{"compound": "TiWSi", "space_group": "#63", "method": "LDA", "volume [Å³ per atom]": 15}
{"compound": "SnPbGe2", "space_group": "P-4m2", "system": "+0.75% uniaxial strain along [100]", "method": "LDA", "volume [Å³ per atom]": 28}
{"compound": "Ti3CN2", "space_group": "P-3m1", "method": "PBEsol", "volume [Å³ per atom]": 9}
{"compound": "W2NbTaSe8", "space_group": "#25", "system": "+1.6% isotropic strain within the (010) plane", "method": "rev-vdW-DF2", "volume [Å³ per atom]": 22}
{"compound": "SrCsF3", "space_group": "#221", "method": "PBEsol", "remark": "doubtful", "volume [Å³ per atom]": 21}
{"compound": "ordered In0.5Ga0.5Sb", "space_group": "#156", "method": "PBEsol", "volume [Å³ per atom]": 32}
{"compound": "RbCdScN2", "space_group": "P-4m2", "method": "PBE", "volume [Å³ per atom]": 22}
{"compound": "La2YAlO6", "space_group": "P3m1", "method": "MACE-MPA-0+D3(BJ) (machine-learned potential)", "volume [Å³ per atom]": 14}
{"compound": "AgMgN", "space_group": "P63/mmc", "method": "PBE", "volume [Å³ per atom]": 15}
{"compound": "MgK2H4", "space_group": "#139", "method": "SevenNet-0 (machine-learned potential)", "volume [Å³ per atom]": 16, "measured": "volume 15.82 Å³/atom (diffraction)"}
{"compound": "ordered Ge0.75Si0.25", "space_group": "#187", "system": "uniaxial [0001] strain of +3%", "method": "GFN1-xTB (tight binding)", "volume [Å³ per atom]": 24}
{"compound": "NbHfPb2O6", "space_group": "#123", "system": "9 GPa", "method": "PET-MAD-S 1.6 (machine-learned potential)", "volume [Å³ per atom]": 13}
{"compound": "CoB", "space_group": "#62", "system": "uniaxial [100] strain of +2%", "method": "PBEsol", "volume [Å³ per atom]": 8, "measured": "unstrained CoB (Pnma): volume 7.86 Å³/atom (diffraction)"}
{"compound": "Ru2SiO", "space_group": "P-6m2", "method": "MACE-MPA-0 (machine-learned potential)", "volume [Å³ per atom]": 12}
{"compound": "TlGeI3", "space_group": "#63", "method": "WC", "volume [Å³ per atom]": 36}
{"compound": "Ga4AlPAs4", "space_group": "I-4m2", "method": "SevenNet-l3i5 (machine-learned potential)", "volume [Å³ per atom]": 23}
{"compound": "PtMoS4", "space_group": "#10", "method": "PBE+D3(BJ)", "volume [Å³ per atom]": 18}
{"compound": "VTaTi2C4", "space_group": "#12", "system": "-4.5% isotropic strain within the (001) plane", "method": "SevenNet-l3i5 (machine-learned potential)", "volume [Å³ per atom]": 10}
{"compound": "Ga2W2BC", "space_group": "#38", "method": "PET-MAD-S 1.6 (machine-learned potential)", "volume [Å³ per atom]": 13}
{"compound": "GaAlAsSb", "space_group": "R3m", "method": "SevenNet-l3i5+D3(BJ) (machine-learned potential)", "volume [Å³ per atom]": 25}
{"compound": "Sn2ZnMgO6", "space_group": "#146", "system": "2 GPa", "method": "SevenNet-0 (machine-learned potential)", "volume [Å³ per atom]": 12}
{"compound": "PdCo", "space_group": "#166", "method": "EAM (force field)", "volume [Å³ per atom]": 13}
{"compound": "LuScO3", "space_group": "#167", "method": "LDA", "volume [Å³ per atom]": 13}
{"compound": "Sn2Pb3Si3", "space_group": "R3m", "method": "PBE", "volume [Å³ per atom]": 32}